Calculated properties

Formula	Symmetry	System	Theory	Result	observed
hexagonal FeNi3	#194	-	r²SCAN	net moment 1.31 μB per atom	FeNi3 (Pm-3m): saturation moment per atom 1.183 μB (magnetic induction)
cubic Ca3N2	#206	-	HSE06	theoretical least direct gap 2.09 eV	band gap 1.55 eV (α, anti-bixbyite)
Ta2Nb6O	I4/mmm	(001) surface	r²SCAN	work function 3.35 eV	-
triclinic Li2Mn2OF6	#2	-	r²SCAN+U	density 3.58 g/cm³; energy above competing phases 23 meV/atom	-
tetragonal Ni2Cu8Al	#139	-	r²SCAN	density 8.63 g/cm³; energy above competing phases 31 meV/atom; cohesive energy 4.11 eV/atom; states at Fermi level 0.29 per eV per atom	-
rhombohedral HfTi2Nb4Mo	#166	(0001) slab	r²SCAN	surface energy 2.34 J/m²	-
rhombohedral BeAl3As3Te	#160	-	r²SCAN	density 4.02 g/cm³; energy above competing phases 14 meV/atom; cohesive energy 3.75 eV/atom	-
cubic SrCu3O4	#223	-	r²SCAN	density 6.24 g/cm³; energy above competing phases 69 meV/atom; cohesive energy 4.39 eV/atom	-